DFT results

ordered AgCl0.5Br0.5 (Fmm2, No. 42), (0 1 0) face, film thickness 11.8 Å | r2SCAN | surface formation energy 0.1 J/m²
HgSbP (P3m1, No. 156), (11-20) face, film thickness 5.8 Å | HSE06 | calculated band gap 1.0 eV
Ag6Al (R-3), (11-20) surface, 7.6 Å film | r2SCAN+SOC | E_vac − EF 4.1 eV
MoVTa (P4/nmm, No. 129) | MACE-MPA-0 (machine-learned potential) | G_VRH 49.02 GPa | polycrystalline Young's modulus (Hill) 137.5 GPa | elastic constant C11 399.2 GPa | elastic constant C12 141.4 GPa | elastic constant C13 157.4 GPa | elastic constant C33 417.2 GPa
VLaO4 (I41/a, No. 88), (0 0 1) face, film thickness 8.9 Å | HISS+SOC | calculated band gap 5.3 eV [measured: VLaO4 (P21/c): optical gap 3.4 eV (roughly, from a Tauc plot that assumes an indirect gap, at room temperature, by diffuse reflectance, on a polycrystal)]
InNi2Np2 (P4/mbm, No. 127), (1 0 0) face, film thickness 10.5 Å | PBEsol (remark: not the ground state) | mean nearest-neighbor separation 2.604 Å | distance between the top and bottom atomic planes of the slab 9.073 Å | minimum atomic pair distance r_min 2.472 Å
CdHgSe2 (Cm), (010) surface, 6.5 Å film | HISS | conduction band minimum below the vacuum level 4.1 eV
BiNa2Rb (Fm-3m, No. 225) | optB88-vdW (remark: doubtful: it includes the strain energy of another functional's geometry) | heat of formation -0.4 eV/atom
ZnCu8La3 (P3m1, No. 156), neutral vacant La site (VLa) (next to 12 Cu and 4 La), 36-atom supercell | HISS | density of states within about 0.4 eV of the Fermi energy 0.407 states/eV per atom
Ni4Ti3Si4 (C2/m, No. 12), substitutional Zr impurity at the Ti site (ZrTi) (6-fold site), substitution level 1/9 | PBE0 (remark: doubtful) | calculated largest gap near EF 0.463 eV | calculated ε(lowest unoccupied) − ε(highest occupied) 0.463 eV
Nb5Si3 (Fmmm, No. 69), substitutional Cr impurity at the Nb site (CrNb) (4-fold site), substitution level 1/20 | HSE06 | density of states within about 0.4 eV of the Fermi energy 0.309 states/eV per atom | degree of spin polarisation around EF 7.75 % | net μ_spin per cell 2.026 μB | maximum site-projected spin moment 2.956 μB
MgS2 (Pa-3, No. 205), (0 0 1) face, film thickness 15.2 Å | mTASK | IP 5.8 eV
Al8AgY2 (Cmmm, No. 65), substitutional Sn impurity at the Al site (SnAl) (site 2 of 3), substitution level 1/24 | r2SCAN | density of states within about 0.4 eV of the Fermi energy 0.352 states/eV per atom
Co2C (Pnnm, No. 58), (1 1 0) face, film thickness 6.1 Å | PBEsol | net magnetization 0.3 μB/atom
Rh2Co8Pt (C2/m) | r2SCAN | density of states within about 0.4 eV of the Fermi energy 0.830 states/eV per atom | degree of spin polarisation around EF -67.15 % | maximum site-projected spin moment 2.071 μB
VY6O12 (R-3, No. 148), neutral vacant Y site (Va_Y), 38-atom supercell | r2SCAN | degree of spin polarisation around EF -53.06 %
Cs2Cd2OSe2 (C2/m) | EV93 | conduction-band effective mass 0.28 mₑ
AlZr4C2Sb (P-6m2, No. 187), neutral Al-on-Sb antisite (AlSb), 32-atom supercell | r2SCAN | density of states within about 0.4 eV of the Fermi energy 0.355 states/eV per atom
PdMgSrGe2 (I-4m2, No. 119), (1 0 0) face, film thickness 6.4 Å | HSE06 | E_vac − EF 3.6 eV
ordered Hg0.4Zn0.6Se0.4Te0.6 (R3m, No. 160), (11-20) face, film thickness 8.6 Å | HSE06 | IP 5.8 eV
Cu4Pd (I4/m, No. 87) | EAM (force field) | bulk modulus B0 124 GPa
Zn3Cd4S6Se (R3m, No. 160), neutral vacant Cd site (VCd) (site 2 of 4), 42-atom supercell | GAM (remark: doubtful: the moment doesn't fit the electron count, so bands are partly filled on this k-mesh) | calculated largest gap near EF 1.254 eV | calculated ε(lowest unoccupied) − ε(highest occupied) 0.000 eV
ordered PbS0.6Se0.2Te0.2 (Imm2, No. 44) | r2SCAN | volume per atom 29 Å^3/atom
Sc4GeAs2Se (P2/m) | r2SCAN | density of states within about 0.4 eV of the Fermi energy 0.192 states/eV per atom
CaPt7Sb2P2 (I4/mmm), neutral Sb-on-Pt antisite (6-fold site), 24-atom cell, from the pure elements | PET-OMat-S (machine-learned potential) | energy of formation 2.1 eV
MoAsP (P1, No. 1) | PET-OMat-S (machine-learned potential) | volume per atom 16 Å^3/atom
Hf3Zn3N (Fd-3m), Pt substituting for Zn (6-fold site), 1 in 12 | r2SCAN | density of states within about 0.4 eV of the Fermi energy 0.531 states/eV per atom
Pt7Ag (Fm-3m), neutral Ag vacancy, 32-atom cell | HSE06 | density of states within about 0.4 eV of the Fermi energy 0.919 states/eV per atom
SnZnLa (P63/mmc, No. 194), substitutional Ba impurity at the La site (BaLa) (site 1 of 2), substitution level 1/12 | MACE-MPA-0 (machine-learned potential) | substitution energy 0.6 eV
CaAuInGa (C2/m) | PBEsol (remark: without LO-TO splitting) | highest-frequency Γ mode without LO–TO splitting 202 cm⁻¹
Ni5Ir (Cm, No. 8), (0 1 0) face, film thickness 5.1 Å | r2SCAN | E_vac − EF 4.4 eV
MoNbO4 (I-4m2, No. 119), (1 0 0) face, film thickness 6.0 Å | r2SCAN | surface formation energy 1.4 J/m²